Computed values

formula & space group & system & experimental value & functional & calculated band gap [eV] \\
\hline
InGaS3 & Cmc2_1 & (010) plane strained biaxially by +2.4%, remaining dimensions unchanged & unstrained InGaS3 (P61): band gap 2.73 eV (imaging spectroscopic ellipsometry) & r²SCAN+rVV10 & 1.95 \\
RuIr8 & I4/mmm & - & - & GGA-PBEsol & 0.00 \\
YbFeIn2 & Cmcm & - & - & HSE & 0.00 \\
C6F4BrNO & P2_1 & - & - & rVV10 & 0.77 \\
Ag3SO4F & P-43m & (001)-plane biaxial strain: -3.6% & - & HLE17 & 2.60 \\
ordered W0.75Mo0.25O3 & I4mm & at a pressure of 12 GPa & - & GW (G₀W₀@HSE06) & 1.48 \\
Ag12Al5Ga & P-62m & - & - & GAM & 0.00 \\
ordered Cd0.6Zn0.4Se0.6Te0.2S0.2 & Cm & - & - & HSE & 1.31 \\